First-principles data

BEEF-vdW predicts that NiAs-type TeTi has an atomic volume of 21.5 Å³/atom. Experimentally, it has a volume of 20.34 Å³/atom (diffraction).
r2SCAN predicts that TiW (space group Cmm2) has an atomic volume of 16.2 Å³/atom.
r²SCAN+rVV10 gives O6Pb2TiW (space group C2/m) an atomic volume of 12.5 Å³/atom.
r2SCAN gives AgNiPt2Si4 (space group Pm) ((001)-plane biaxial strain: +3%) an atomic volume of 15.2 Å³/atom.
r2SCAN gives Co3NbRuTa (space group R3m) an atomic volume of 13.6 Å³/atom.
PBEsol gives MnP-type PdSi (space group Pnma) (ε_[010] = +2.25%, uniaxial) an atomic volume of 14.6 Å³/atom. Experimentally, unstrained PdSi (Pnma) has a volume of 14.65 Å³/atom (diffraction).
PBEsol predicts that CdPb2S2Se2Sn (space group Pm) has an atomic volume of 24.9 Å³/atom.
PET-MAD-S 1.6 (machine-learned potential) predicts that Mn5Si3 (space group P63/mcm) ((0001)-plane biaxial strain: +1%) has an atomic volume of 11.0 Å³/atom. In the lab, unstrained Mn5Si3 (P63/mcm) shows a volume of 12.44 Å³/atom (diffraction).
r²SCAN+rVV10 gives HfSe5Te5W4 (space group P3m1) an atomic volume of 24.0 Å³/atom.
LDA predicts that FeH6LiNa2 (space group P-3m1) (parallel spin configuration) has an atomic volume of 10.1 Å³/atom.
rVV10 gives C18H8N4Se2 (space group C2/m) (pressure: 1 GPa) an atomic volume of 10.0 Å³/atom.
PBEsol gives ScSeO (space group P-1) an atomic volume of 16.7 Å³/atom.
HSEsol predicts that BiCsNa2 (space group Fm-3m) has an atomic volume of 33.3 Å³/atom.
SevenNet-l3i5 (machine-learned potential) predicts that BaGa2O7P2 (space group R32) (remark: doubtful: the cell's symmetry or starting geometry may have kept it from a lower structure) has an atomic volume of 17.7 Å³/atom.
PBEsol predicts that Sr2Zr3O8 (space group C2/m) has an atomic volume of 15.2 Å³/atom.
PBEsol gives Al2TaN3O (space group Immm) an atomic volume of 12.0 Å³/atom.
MACE-MPA-0 (machine-learned potential) gives Sc4BiTe3 (space group Pmmm) an atomic volume of 26.1 Å³/atom.
PBEsol predicts that Ga2Ge2NY2 (space group I4/mmm) (pressure: 7.5 GPa) has an atomic volume of 17.0 Å³/atom.
HSE06+D3 gives fcc Ar (space group Fm-3m) an atomic volume of 44.4 Å³/atom.
PBEsol gives Al6Ru2W (space group Fmmm) an atomic volume of 14.3 Å³/atom.
rigid-ion Morse (force field) predicts that CaIrO3-type Al2O3 (space group Cmcm) (pressure: 6 GPa) has an atomic volume of 7.9 Å³/atom. In experiments on Al2O3 (R-3c) at ambient pressure, the volume is 8.48 Å³/atom (diffraction).
HSE06 predicts that Br4CuGa (space group I-4) has an atomic volume of 33.0 Å³/atom.
SevenNet-l3i5 (machine-learned potential) gives Mg2O6ScV (space group R3) an atomic volume of 10.8 Å³/atom.
r2SCAN gives Ca2CdTe3 (space group Immm) an atomic volume of 31.3 Å³/atom.